Calculated properties

At the r²SCAN+rVV10 level, CrRb₂F₆ (space group P3̄m1) (anion: F) shows an energy of hydrolysis to HF of 0.34 eV per H₂O.
At the PBE level, monoclinic potassium hexafluoroyttrate shows a density of 2.72 g/cm³, an energy above competing phases of -5 meV/atom and a cohesive energy of 4.71 eV/atom.
At the DD-r²SCANH with spin-orbit coupling level, RbBe₂(BO₃)F₂ (rubidium beryllium borate fluoride) (space group R3̄c) shows a theoretical band gap of 10.92 eV. Experimentally, RbBe2(BO3)F2 (R32) has an optical gap of 8.18 eV (UV absorption edge).
According to r2SCAN, RhCo₂Fe₃Si₂ (space group P4̄m2) has a largest atomic moment of 3.02 μB, a magnetisation of 1.39 T, a size of the spin polarisation at Fermi level of 98 % and a lead of parallel spins over the best other order of 249 meV per magnetic atom.
At the r²SCAN+rVV10 level, FeCuCl₆ (space group P2/m) shows a net moment of 0.88 μB/atom.
At the PBEsol+DMFT at 600 K, paramagnetic level, Fe₂Cl₃ (space group Cm) (double counting: following, kelvin: 600) shows a gap of the paramagnet by DMFT of 2.8 eV, a paramagnet's largest lasting local moment along one axis by DMFT of 3.9 μB and a largest instantaneous local moment along one axis by DMFT of 3.91 μB.
According to r2SCAN, AuSrLiC₄ (space group P1) has a volume of 17.4 Å³/atom.
According to r2SCAN, NaAlO₂ (sodium aluminum dioxide) (space group Fd3̄m) has a shear modulus of 123.2 GPa and a Young's modulus of 297 GPa.
At the r2SCAN level, PtNa₂O₂F₂ (space group Pbam) shows a volume of 11.9 Å³/atom.
According to HSE06, TiBa₄Ge₃O₁₂ (space group P1) has a volume of 17.3 Å³/atom.
According to HSEsol, Cu₄KS₃ (space group P4/mmm) has a density of 4.77 g/cm³ and an energy above competing phases of 7 meV/atom. Experiment gives Cu4KS3 (P4/mmm) a density of 4.565 g/cm³ (tetragonal, X-ray density).
According to r²SCAN+U, FeB₂O₃F₂ (space group Cm) (remark: the magnetic order is undecided) has a largest atomic moment of 3.44 μB, a magnetisation of 0.00 T and a lead of parallel spins over the best other order of 0.0 meV per magnetic atom.
According to r²SCAN0, Cs2RbLuCl6 (space group Fm-3m) has a volume of 36.3 Å³/atom.
At the r2SCAN level, Tl₂CsF₆ (space group Fm3̄m) (non-spin-polarized) shows a shear modulus of 24 GPa and a Young's modulus of 63 GPa.
According to HSE06, HgTl₂F₈ (space group Cm) has a band gap by HSE06 of 3.18 eV.
According to PBE, AuAgCs₂Br₆ (space group I4/mmm) has a density of 4.73 g/cm³, an energy above competing phases of -15 meV/atom and a cohesive energy of 2.47 eV/atom.